First-principles data

r2SCAN gives YGeTaO6 in P312 a cell length a of 5.104 Å, a lattice parameter c of 4.863 Å, a mass density of 6.637 g/cm^3, an average nearest-neighbor distance ⟨dNN⟩ of 1.958 Å, a shortest O–neighbor distance in the first coordination shell of 1.904 Å and a longest O bond length in the first coordination shell of 1.988 Å.
r2SCAN predicts that ordered Hf0.5Ti1.5Si0.25Ge0.75 in C2 has an optical reflectance for 589 nm light of 52.97 %, a RI at 589 nm of 3.320, an extinction coefficient κ (λ = 589 nm) of 3.094, a RI at 193 nm of 1.728 and an extinction coefficient κ (λ = 193 nm) of 2.483.
SevenNet-0 (machine-learned potential) gives AgF2H in R-3m a bulk elastic modulus of 36 GPa.
rev-vdW-DF2 gives PbC2O4 in C2/c (+1.6% biaxial strain parallel to (010)) (remark: doubtful) a harmonic mean of the directional hole effective masses of 1.796 mₑ.
PBEsol predicts that LaY2Co4In2 in C2/m has a magnetic moment of 0.09 Bohr magnetons per atom.
PET-OMat-S (machine-learned potential) predicts that V2Pt3Zn in P4/mmm (+1.6% biaxial strain parallel to (110)) has an energy difference ΔE with respect to the unstrained lattice of 5.979 meV/atom and an average in-plane normal stress (+ tensile, − compressive) of 4.022 GPa.
r2SCAN predicts that Mn6ZnSiN2 in P4/mmm has a magnetic moment of 2.00 Bohr magnetons per atom.
r2SCAN gives Sr6LiMgIn4 in C2/m (-1.5% uniaxial strain parallel to [100]) a longest In bond length in the first coordination shell of 3.578 Å.
HSE06 gives TaCo in Cmcm a formation energy per atom of 0.02 eV/atom.
MVS gives C10H24Cu2N4O8 in P-1 (remark: not the ground state) a magnetic moment of 0.00 Bohr magnetons per atom.
vdW-DF predicts that Mo2IrNiSi2 in F-43m (P = 4 GPa) has an electronic DOS in a window of about ±0.4 eV centered on the Fermi energy of 0.949 states/eV per atom.
optB88-vdW gives VS2H in R3m an average electron effective mass of 0.97 mₑ.
r2SCAN predicts that CuCdGe2As4 in I-4 has a mass density of 5.545 g/cm^3, an average nearest-neighbor distance ⟨dNN⟩ of 2.424 Å, a cell length a of 5.763 Å, a lattice parameter c of 11.20 Å and a mean distance between the copper site and the 4 closest atoms of 2.372 Å.
rev-vdW-DF2 gives VTe2 in R3m a V/N of 24.9 Å3/atom. Experiment gives VTe2 (C2/m) a volume of 24.47 Å³/atom (diffraction).
AM05 gives Pb4SSeTe2 in Imma a calculated min. direct gap of 0.612 eV.
r2SCAN+rVV10 gives Pb2Mo2NO5 in P4/mmm a formation energy per atom of -1.53 eV/atom.